Cu (P4132) was studied in rSCAN, where its mean density of states in a window of roughly ±0.4 eV centred on EF equals 0.320 states/eV per atom.
ZrHfSiO6 (P222_1) (100% unlike-species pairs, P2221 ordering) was studied in HSE (remark: doubtful: it includes the strain energy of another functional's geometry), where its relative energy vs. P2 ordering equals 0.019 meV atom⁻¹.
Within GGA-PBEsol, tetrairon nitride (Fe4N) (Pm-3m) is found to have a lowest optical-branch frequency at the BZ center (negative for an imaginary mode) of 141.8 cm⁻¹.
BaTiGe (P4/nmm) was studied in MACE-MPA-0 (machine-learned potential), where its formation enthalpy equals -0.45 eV atom⁻¹.
In the lab, unstrained KBr (rock salt, Fm-3m) shows a band gap of 7.4 eV (mostly low-temperature values). KBr (Fm-3m) (on the lattice of KCl) was studied in GW (G0W0@PBE), where its calculated minimum direct band gap equals 7.515 eV.
Within mBJ, strontium lead titanium oxide (SrPbTi2O6) (Pmm2) (at a pressure of 16 GPa) (remark: doubtful) is found to have a mh* (harmonic average over directions) of 0.943 mₑ.
Zr2PdNi (P4/mmm) was studied in WC, where its mean density of states in a window of roughly ±0.2 eV centred on EF equals 1.192 states/eV per atom and its Fermi velocity averaged over the Fermi surface equals 3.532 10⁵ m/s.
magnesium cadmium telluride (MgCdTe2) (R3m) was studied in SCAN, where its calculated minimum direct band gap equals 1.604 eV.
zinc indium aluminum oxide (Zn2InAl3O8) (Cm) (-3% biaxial strain parallel to (100)) was studied in PBE+D3(BJ), where its mh* (harmonic average over directions) equals 1.933 mₑ.
EuSnNAs (P3m1) was studied in SevenNet-0 (machine-learned potential), where its formation enthalpy equals -0.07 eV atom⁻¹.
Within DFT-LDA, orthorhombic lead chloride (+2.25% biaxial strain parallel to (010)) (remark: doubtful) is found to have a mh* (harmonic average over directions) of 2.008 mₑ.
tantalum disilicide (TaSi2) (I4/mmm) was studied in GGA-PBE, where its lowest optical-branch frequency at the BZ center (negative for an imaginary mode) equals 260.7 cm⁻¹.
aluminum monoxycarbide (Al2CO) (P-6m2) (at a pressure of 6 GPa) was studied in SevenNet-0+D3(BJ) (machine-learned potential) (remark: without LO-TO splitting), where its highest optical phonon frequency at Γ equals 769 cm⁻¹.
lead ruthenium niobium oxide (Pb2RuNbO6) (P4/mmm) was studied in SCAN (remark: doubtful: it includes the strain energy of another functional's geometry), where its formation enthalpy equals -1.73 eV atom⁻¹.
palladium nickel silicide (PdNiSi) (P-62m) (-1% biaxial strain parallel to (11-20)) was studied in GGA-PBE, where its mean density of states in a window of roughly ±0.2 eV centred on EF equals 0.238 states/eV per atom, its strain-induced change in total energy equals 2.041 meV atom⁻¹ and its mean in-plane stress (negative in compression) equals -2.554 GPa.
GeSi3 (Pmm2) (at a pressure of 1 GPa) was studied in GFN1-xTB (tight binding) (remark: doubtful: the gap is so narrow that the bands may be inverted), where its mh* (harmonic average over directions) equals 0.236 mₑ.
Within r²SCAN, B2NP (P3m1) is found to have a volume of 8.8 Å3/atom.
zirconium molybdenum sulfide (ZrMoS4) (P-6m2) was studied in PBE+D3(BJ), where its lattice parameter a equals 3.335 angstrom, its cell length c equals 12.00 angstrom, its crystallographic density Dx equals 4.531 g/cm3 and its mean distance to the closest neighbouring atom equals 2.483 angstrom.
cadmium tin oxide (CdSn5O6) (Pmm2) (-1.5% biaxial strain parallel to (001)) was studied in PBE+D3(BJ), where its lattice parameter a equals 3.790 angstrom, its lattice constant b equals 11.26 angstrom, its cell length c equals 4.702 angstrom, its crystallographic density Dx equals 6.636 g/cm3, its mean distance to the closest neighbouring atom equals 2.178 angstrom and its shortest O–neighbor distance in the first coordination shell equals 2.142 angstrom.
cubic lead scandium niobate was studied in SCAN, where its effective mass of electrons equals 0.28 mₑ.
Within rev-vdW-DF2, Mo2SeTe3 (P-3m1) (P-3m1 order with 5% unlike pairs) is found to have a calculated bandgap energy of 0.17 eV.
Al3As2Sb (Imm2) (+1% biaxial strain parallel to (001)) was studied in SevenNet-l3i5 (machine-learned potential), where its volume equals 26.3 Å3/atom.
indium gallium antimonide (InGaSb2) (Cm) (P1 ordered phase) was studied in GGA-PBEsol (remark: doubtful), where its θD^el equals 213.7 K.
Co3Pt2Ni3 intermetallic (P-4m2) (-1% biaxial strain parallel to (001)) was studied in CHGNet 0.3.0 (machine-learned potential), where its volume equals 12.1 Å3/atom.
Within GGA-PBE, lithium metatitanate (Li2TiO3) (C2/c) (-2.4% biaxial strain in (001), no Poisson relaxation) is found to have an effective mass of electrons of 0.97 mₑ.
zirconium zinc silicide (ZrZnSi) (P-62m) was studied in GGA-PBEsol, where its calculated bandgap energy equals 0.00 eV.
Measurements on GaN (wurtzite, P63mc) at ambient pressure find a band gap of 3.4 eV (at Γ). Within GGA-PBE, wurtzite gallium nitride (P6_3mc) (at a pressure of 6 GPa) is found to have a calculated bandgap energy of 1.93 eV.
Within r²SCAN, cobalt tungsten phosphide (CoWP) (Pnma) ([010] axis strained uniaxially by -0.5%) is found to have a lattice parameter a of 5.771 angstrom, a lattice constant b of 3.710 angstrom, a cell length c of 6.692 angstrom, a crystallographic density Dx of 12.69 g/cm3, a mean distance to the closest neighbouring atom of 2.235 angstrom and a shortest Co–neighbor distance in the first coordination shell of 2.171 angstrom.
Within r²SCAN, TiIrCo2 intermetallic (P4/mmm) (-1% biaxial strain parallel to (110)) is found to have an εzz (z normal to the (110) plane) of 0.647 %.
Within PET-MAD-S 1.6 (machine-learned potential), yttrium nickel silicide (YNi2Si2) (I4/mmm) (lattice fixed to that of YPd2Si2) is found to have a lowest optical-branch frequency at the BZ center (negative for an imaginary mode) of 125.6 cm⁻¹.
Experimentally, Ca2SnO4 (Pbam) has a volume of 13.02 Å³/atom (diffraction). calcium orthostannate (Ca2SnO4) (Pbam) was studied in PET-MAD-S 1.6+D3(BJ) (machine-learned potential), where its volume equals 12.9 Å3/atom.
Within GGA-PBE, Fe3Co2Ni intermetallic (Cmmm) (-0.75% biaxial strain parallel to (010)) is found to have a mean density of states in a window of roughly ±0.2 eV centred on EF of 1.017 states/eV per atom, a spin polarization around the Fermi energy of -72.07 %, a largest local magnetic moment (spin contribution) of 2.732 μB, a strain-induced change in total energy of 1.418 meV atom⁻¹ and a mean in-plane stress (negative in compression) of -2.436 GPa.